DFT results

Crystal, Space group, Case, Method, Volume [Å³ per atom], observed
trigonal As2 Se5 Sn2, P-3m1, -, MACE-MPA-0+D3(BJ) (machine-learned potential), 24.0, -
monoclinic gallium niobate (GaNbO4), C2/m, +4.5% biaxial strain in the (001) plane, MACE-MPA-0 (machine-learned potential), 13.8, unstrained GaNbO4 (C2): volume = 12.59 Å³/atom (diffraction)
Ge6Si5C3, Cm, at 8 GPa, PET-OMAD-S (machine-learned potential), 15.4, -
ScTiN2, P4/mmm, -, r2SCAN, 10.4, -
monoclinic Bi3 S3 Sb1, P21/m, +1% biaxial strain in the (100) plane, PET-MAD-S 1.6 (machine-learned potential), 31.3, -
hexagonal Ni5 Ta1, P-62m, -, SevenNet-l3i5 (machine-learned potential), 11.8, -
wurtzite-stannite MgCu2SiSe4, -, +0.5% uniaxial strain along [010], CHGNet 0.3.0 (machine-learned potential), 22.6, "unstrained MgCu2SiSe4 (Pmn21): volume = 21.98 Å³/atom (293 K, diffraction)"
trigonal Ag1 Mg6 Pt2, P-3m1, -, PBEsol, 17.5, -
tetragonal As2 Ca1 Cr1 Ni1, I-4m2, spins parallel, PBEsol, 17.3, -
tetragonal O5 Pr2 S2 Zr2, I4/mmm, at 2.5 GPa, r2SCAN, 17.3, -
ZrPd2NiSi4, Pm, +0.75% biaxial strain in the (100) plane, MACE-MPA-0 (machine-learned potential), 14.9, -
rhombohedral Cd2 Pb3 S3 Se2, R-3m, -, PET-OMat-S (machine-learned potential), 25.6, -
TiMnAu6, C2/m, -, HSE06, 17.2, -
orthorhombic Ag7 Cu1, Pmmm, -, PBEsol, 16.0, -
orthorhombic Cr1 Ge1 O3, Pmma, no spin, r2SCAN+rVV10, 10.2, -
trigonal Ag1 Br1 Cu1 I1, P3m1, -, PBEsol, 27.3, -